First-principles data

ZrMo3S8 in Imm2 by r²SCAN+D3(BJ) -> computed band gap 0.00 eV
C4H9NO2Se in No. 2 by rVV10 (remark: doubtful: the cell isn't fully relaxed) -> volume per atom 9.0 Å³/atom
Sr4Zn in No. 139, under biaxial strain of +1.2% in the (100) plane by BEEF-vdW -> DOS near EF (about ±0.2 eV) 1.091 states/eV per atom, energy difference ΔE with respect to the unstrained lattice 1.330 meV per atom, mean in-plane stress (negative in compression) 0.441 GPa
Ge3SeTe2 in Pmmn by TPSS -> directional harmonic mean hole mass ⟨1/mh*⟩⁻¹ 0.161 m_0
LaIr3B in No. 221 by GGA-PBEsol -> lowest optical phonon frequency at Γ (imaginary shown as negative) 58.18 cm^-1, optical reflectivity at a wavelength of 589 nm 48.67 %, n(589 nm) 4.150, Im(ñ) at 589 nm 2.412, n(193 nm) 1.540, Im(ñ) at 193 nm 2.626
Mn6ZnSnN2 in No. 123, uniaxial strain ε = +3% along [100] by mTASK -> DOS near EF (about ±0.2 eV) 0.410 states/eV per atom, spin polarisation in the vicinity of the Fermi level -2.34 %, largest local magnetic moment (spin contribution) 4.184 μB
CsLiFeS2 in Cmme, spins 120° spiral by HSE -> largest local magnetic moment (spin contribution) 3.382 μB
HfTaSe4 in P-3m1 by RPA@r²SCAN -> enthalpy of formation -1.15 eV/atom
TiTaFeNi in No. 216 by GGA-PBEsol (remark: without LO-TO splitting) -> ω_max(Γ) 251 cm^-1
cesium lead tribromide in No. 63, uniaxial strain ε = -2% along [100] by r²SCAN -> volume per atom 38.6 Å³/atom; vs observed: unstrained CsPbBr3 (Pnma): volume 39.83 Å³/atom (diffraction)
RbAg2AuSe2 in No. 12 by HISS+SOC -> computed smallest direct gap 2.897 eV, directional harmonic mean hole mass ⟨1/mh*⟩⁻¹ 0.551 m_0
Ba2BiVN4 in No. 99 by MS2 -> DOS near EF (about ±0.2 eV) 0.163 states/eV per atom
Ag3Rh3Ir6Al4 in Cm, at 8 GPa by r²SCAN+SOC -> DOS near EF (about ±0.4 eV) 0.761 states/eV per atom
Mg4Zn3O7 in No. 166, R-3m site ordering, fraction of unlike pairs = 29% by BLYP -> enthalpy of formation -2.30 eV/atom
TaAlN in No. 129 by LDA (remark: doubtful: it includes the strain energy of another functional's geometry) -> enthalpy of formation -0.83 eV/atom
TaNbInB in No. 164, using the TaNbInC cell parameters by GGA-PBEsol -> B0 199 GPa